Compound; Space group; Case; Functional; Remark; Result; expt.
Ru5NiSi6; C2/m; +2% uniaxial strain along [010]; GGA-PBEsol; -; "DOS near EF (about ±0.4 eV) 0.432 states/eV per atom; strain energy 3.158 meV/atom; stress along the uniaxial loading direction (positive for tension) 4.325 GPa"; -
Cu₂Bi₂SnO₄SeS; Cmcm, orthorhombic; -; r²SCAN; -; volume per atom 15.1 Å³ per atom; -
Mg2Zn3O5; Imm2; -3% biaxial strain in the (001) plane; MACE-MPA-0 (machine-learned potential); -; volume per atom 12.1 Å³ per atom; -
TaMnPt₂; I4/mmm, tetragonal; -; PET-OMat-S (machine-learned potential); -; enthalpy of formation -0.59 eV per atom; -
ZnTe; P6₃mc, hexagonal; biaxial ε∥ = +1%, (0001) plane; r²SCAN; -; volume per atom 29.0 Å³ per atom; unstrained ZnTe (F-43m): volume 28.22 Å³/atom (diffraction)
Ni9BiSb2O3; P-3m1; -; r²SCAN; -; "lattice constant a 5.630 Å; lattice constant c 6.883 Å; ρ_calc 9.043 g cm⁻³; average nearest-neighbour interatomic distance 2.143 Å; shortest center-to-vertex distance in the Sb coordination polyhedron 2.757 Å; largest Sb–ligand distance in the first coordination shell 2.817 Å"; -
VSe; P6₃/mmc, hexagonal; biaxial ε∥ = +2.4%, (101̄0) plane; HISS; not the ground state; computed bandgap energy 2.55 eV; -
Zr₃AlTe; Cmcm, orthorhombic; -; PET-OMAD-S (machine-learned potential); -; bulk modulus B 82 GPa; -
Sr₂ScBiSn₂O₉; Cmmm, orthorhombic; -; LDA; doubtful: it includes the strain energy of another functional's geometry; enthalpy of formation -2.52 eV per atom; -
WGeO₄; P4̄2₁m, tetragonal; -; GGA-PBEsol; -; enthalpy of formation -1.77 eV per atom; -
Hf₃Zr₃PdSb₂; P6̄2m, hexagonal; -; PBEsol+DMFT; -; "largest long-lived d-shell local moment in the paramagnetic state 0.014 μB; largest instantaneous d-electron local moment 0.896 μB; quasiparticle mass enhancement 1.002"; -
SrAu₂GeO₄; I222, orthorhombic; -; GGA-PBEsol; -; computed lowest direct bandgap 1.152 eV; -
CdSiO3; R-3; -; r²SCAN; -; computed lowest direct bandgap 3.176 eV; CdSiO3 (P21/c): band gap 5.1 eV (powder, 10 K, synchrotron UV-VUV luminescence excitation edge)
MgCuSn2Sb4; I-4; -; GGA-PBEsol; -; volume per atom 31.5 Å³ per atom; -
Ba₃BiAs₄; Immm, orthorhombic; -; rVV10; -; "VRH shear modulus G 17.44 GPa; E_Hill 45.48 GPa; Poisson's ratio νH in the Hill approximation 0.303; polycrystalline longitudinal sound velocity 3.341 km/s; transverse elastic wave velocity in the polycrystal 1.774 km/s; Debye temperature ΘD from the average sound velocity 181.3 K"; -
Hf2ZrPbO8; P-42m; -; mBEEF; -; volume per atom 11.3 Å³ per atom; -
MgHg₄Zn₃Te₈; P3m1, trigonal; -; GAM; doubtful: it includes the strain energy of another functional's geometry; enthalpy of formation -0.15 eV per atom; -
Ta₃Ni₄; I4/mmm, tetragonal; -; GGA-PBEsol; -; "DOS near EF (about ±0.2 eV) 0.513 states/eV per atom; VRH shear modulus G 86.61 GPa; E_Hill 231.2 GPa; C11 297.4 GPa; C12 218.2 GPa; C13 173.7 GPa"; -
HfTi₂SnS₈; P3m1, trigonal; -; HSE06+D3; -; computed bandgap energy 1.20 eV; -
NbPtS₃Se; P3m1, trigonal; -; LDA; doubtful: it includes the strain energy of another functional's geometry; enthalpy of formation -0.76 eV per atom; -
BiNbO₄; C2/c, monoclinic; -; HSE; -; "computed lowest direct bandgap 3.836 eV; median optical transition energy 7.549 eV"; BiNbO4 (P-1): optical gap 3.36 eV (at an unstated temperature, by diffuse reflectance, on a polycrystal)
Mg3Al2P4; C2/c; at 6 GPa; GW (G0W0@HSE06); -; computed lowest direct bandgap 2.200 eV; -
BC8 Si; -; -; HSEsol; -; computed bandgap energy 0.00 eV; band gap 0.03 eV (far-infrared transmission)
Ta; Fm3̄m, cubic; -; r²SCAN; -; volume per atom 18.6 Å³ per atom; Ta (P-421m): volume 18.34 Å³/atom (diffraction)